We ran PBE on a Sb_{Sn} center (8-fold site) in Co3S2Sn2 [R-3m, No. 166] (Sb doping level: 12.5%) and found that its a-axis length is 5.399 Å, its c-axis lattice parameter is 13.12 Å, its average nearest-neighbor distance at the 8-coordinate dopant site is 2.733 Å and its volume change per atom is 0.071 %. We ran PBE+D3(BJ) on an Al_{Ga} center in GaIn3S2Se2 [P3m1, No. 156] (doped at 1 in 4, biaxially strained by -3% in the (0001) plane) and found that its a-axis length is 3.770 Å, its c-axis lattice parameter is 16.61 Å, its average nearest-neighbor distance at the 4-coordinate dopant site is 2.491 Å and its volume change per atom is 0.052 %. We ran PBE on a Pb_{Tl} center in hcp thallium (doped at 1 in 36, biaxially strained by -1% in the (0001) plane) and found that its a-axis length is 3.581 Å, its c-axis lattice parameter is 5.627 Å, its average nearest-neighbor distance at the 12-coordinate dopant site is 3.531 Å and its volume change per atom is -0.131 %. We ran PBE on Ti substituting for Y (site 1 of 2) in Y2InGaAl2N6 [P1] (16.7% Ti) and found that its a-axis length is 5.326 Å, its unit cell dimension b is 5.941 Å, its c-axis lattice parameter is 5.940 Å, its average nearest-neighbor distance at the 4-coordinate dopant site is 1.994 Å and its volume change per atom is -1.654 %. We ran PBEsol on ScAlO3 (scandium aluminate) [R32, No. 155] and found that its a-axis length is 5.068 Å and its c-axis lattice parameter is 13.56 Å. When Cr substituting for W in MoWSe4 [P-3m1] (25% Cr) is calculated with rev-vdW-DF2 (remark: doubtful), the a-axis length is 3.291 Å, the c-axis lattice parameter is 26.03 Å, the average nearest-neighbor distance at the 6-coordinate dopant site is 2.450 Å and the volume change per atom is -1.098 %. We ran r2SCAN on As3Be4Ca2P [P1, No. 1] and found that its a-axis length is 3.842 Å, its unit cell dimension b is 6.651 Å and its c-axis lattice parameter is 7.758 Å. We ran PBE+D3(BJ) on 1T-HfS2 [P-3m1] and found that its a-axis length is 3.607 Å and its c-axis lattice parameter is 5.760 Å. Experiment gives it a = 3.64, c = 5.84 Å (hexagonal). We ran PBE+D3(BJ) on a Fe_{Nb} center in NbS4W [P-6m2, No. 187] (1/4 substitution) (remark: doubtful) and found that its a-axis length is 3.187 Å, its c-axis lattice parameter is 11.96 Å, its average nearest-neighbor distance at the 6-coordinate dopant site is 2.318 Å and its volume change per atom is -2.525 %. When AlNZr3 [Cmcm, No. 63] is calculated with PBE, the a-axis length is 3.369 Å, the unit cell dimension b is 11.57 Å and the c-axis lattice parameter is 9.015 Å. Experimentally, AlNZr3 (Cmcm) has a = 3.369, b = 11.498, c = 8.982 Å (single crystal, single-crystal X-ray diffraction, on the paper's own axes). When a Ga_{Ge} center (site 1 of 2) in GeSi4 [Cm, No. 8] (Ga doping level: 25%) is calculated with r2SCAN, the a-axis length is 12.89 Å, the unit cell dimension b is 3.837 Å, the c-axis lattice parameter is 9.560 Å, the average nearest-neighbor distance at the 4-coordinate dopant site is 2.407 Å and the volume change per atom is 0.233 %. We ran PBE on Ni substituting for Ir in IrPt3Si4 [Pm] (1 in 4) and found that its a-axis length is 5.540 Å, its unit cell dimension b is 3.602 Å, its c-axis lattice parameter is 6.003 Å, its average nearest-neighbor distance at the 10-coordinate dopant site is 2.606 Å and its volume change per atom is -0.774 %. When Ge3Si5Ti4 [C2, No. 5] is calculated with r2SCAN, the a-axis length is 4.875 Å, the unit cell dimension b is 8.381 Å and the c-axis lattice parameter is 8.611 Å. We ran LDA on C11b niobium disilicide [I4/mmm, No. 139] and found that its a-axis length is 3.239 Å, its c-axis lattice parameter is 8.151 Å, its D_calc is 5.790 g/cc, its mean distance to the closest neighbouring atom is 2.657 Å and its shortest interatomic contact is 2.651 Å. Experiment gives NbSi2 (hexagonal, P6222) a density of 5.7 g/cm³ (298 K). We ran PBEsol on Mg2Zn3O5 [Imm2] and found that its a-axis length is 3.233 Å, its unit cell dimension b is 16.09 Å, its c-axis lattice parameter is 4.560 Å, its D_calc is 4.548 g/cc, its mean distance to the closest neighbouring atom is 1.970 Å and its Mg–neighbour distance averaged over the 4 closest atoms is 1.969 Å. When AlMg [Fd-3m, No. 227] is calculated with PBEsol, the a-axis length is 8.486 Å, the D_calc is 2.230 g/cc, the mean distance to the closest neighbouring atom is 3.000 Å and the shortest interatomic contact is 3.000 Å. When Cu substituting for Ni (next to 7 Fe and 5 Ni) in NiFe [Fmmm] (12.5% Cu) is calculated with PBEsol, the a-axis length is 4.936 Å, the unit cell dimension b is 7.027 Å, the c-axis lattice parameter is 10.00 Å, the average nearest-neighbor distance at the 12-coordinate dopant site is 2.485 Å and the volume change per atom is 0.335 %. When Al3AsSb2 [P3m1, No. 156] is calculated with PBEsol, the a-axis length is 4.235 Å and the c-axis lattice parameter is 20.95 Å. When a H_{O} center in modified-fluorite ruthenium dioxide (1/16 substitution) is calculated with PBEsol, the a-axis length is 4.809 Å, the average nearest-neighbor distance at the 3-coordinate dopant site is 1.973 Å and the volume change per atom is -0.507 %. When Al3Cu2 [R-3m, No. 166] is calculated with PBE, the a-axis length is 2.834 Å, the c-axis lattice parameter is 31.01 Å, the D_calc is 4.803 g/cc, the mean distance to the closest neighbouring atom is 2.587 Å and the shortest interatomic contact is 2.583 Å. We ran PBEsol on MoNi [P4/mmm, No. 123] ((001) biaxial strain, ε_∥ = +1.6%) and found that its a-axis length is 2.649 Å and its c-axis lattice parameter is 3.676 Å. When Be4PdZn [F-43m, No. 216] is calculated with PBE, the a-axis length is 6.187 Å. We ran r2SCAN on HfS6Zr2 [P-3m1, No. 164] and found that its a-axis length is 4.701 Å, its c-axis lattice parameter is 9.151 Å, its D_calc is 5.245 g/cc, its mean distance to the closest neighbouring atom is 2.556 Å and its shortest interatomic contact is 2.526 Å. When MgSb2Si [Pna21, No. 33] is calculated with PBE, the a-axis length is 7.564 Å, the unit cell dimension b is 9.034 Å, the c-axis lattice parameter is 7.275 Å, the D_calc is 3.953 g/cc, the mean distance to the closest neighbouring atom is 2.657 Å and the shortest interatomic contact is 2.597 Å. We ran PBE on a Se_{As} center in AlAsInSb [R3m, No. 160] (Se doping level: 14.3%) and found that its a-axis length is 3.937 Å, its c-axis lattice parameter is 21.46 Å, its average nearest-neighbor distance at the 6-coordinate dopant site is 2.861 Å and its volume change per atom is 0.496 %. When Al4As3GaSb2 [R3m, No. 160] is calculated with r2SCAN, the a-axis length is 4.156 Å, the c-axis lattice parameter is 51.04 Å, the D_calc is 4.214 g/cc, the mean distance to the closest neighbouring atom is 2.501 Å and the shortest interatomic contact is 2.455 Å. We ran PBEsol on Cu substituting for Co in NiCoO2 [R-3m] (1 in 7) and found that its a-axis length is 2.800 Å, its c-axis lattice parameter is 16.71 Å, its average nearest-neighbor distance at the 6-coordinate dopant site is 1.973 Å and its volume change per atom is 1.562 %. When GeSiTi2 [Pmn21, No. 31] is calculated with r2SCAN, the a-axis length is 3.677 Å, the unit cell dimension b is 6.611 Å, the c-axis lattice parameter is 5.054 Å, the D_calc is 5.311 g/cc, the mean distance to the closest neighbouring atom is 2.518 Å and the shortest interatomic contact is 2.473 Å. We ran PBEsol on Hf substituting for Ti in Ti3Pt [Pm-3n] (1 in 24) and found that its a-axis length is 4.996 Å, its average nearest-neighbor distance at the 14-coordinate dopant site is 2.935 Å and its volume change per atom is 1.020 %. When a Zr_{Sc} center (site 1 of 2) in LiNa2S6Sc3 [P2/m, No. 10] (1/6 substitution) is calculated with PBE, the a-axis length is 6.422 Å, the unit cell dimension b is 3.785 Å, the c-axis lattice parameter is 9.168 Å, the average nearest-neighbor distance at the 6-coordinate dopant site is 2.629 Å and the volume change per atom is -0.416 %. We ran PBE on a Co_{Ru} center in Al2NiRu [P4/mmm, No. 123] (1/8 substitution) and found that its a-axis length is 2.990 Å, its c-axis lattice parameter is 5.715 Å, its average nearest-neighbor distance at the 14-coordinate dopant site is 2.700 Å and its volume change per atom is -0.985 %. We ran PBEsol on AgCl4Li3 [R-3m, No. 166] and found that its a-axis length is 3.643 Å, its c-axis lattice parameter is 36.38 Å, its D_calc is 3.223 g/cc, its mean distance to the closest neighbouring atom is 2.572 Å and its Li–neighbour distance averaged over the 6 closest atoms is 2.553 Å.